Task: estimate the HSE06 result for ordered Zr0.5Ti0.5O2 in C2/m, No. 12.
Answer: calculated bandgap 5.03 eV
In the lab, Zr0.5Ti0.5O2 (alloy, Pbcn) shows a band gap of 3.65 eV (diffuse reflectance at room temperature).

Task: estimate the r2SCAN+rVV10 result for Y2ZrGeTe6 in P-1.
Answer: calculated bandgap 0.46 eV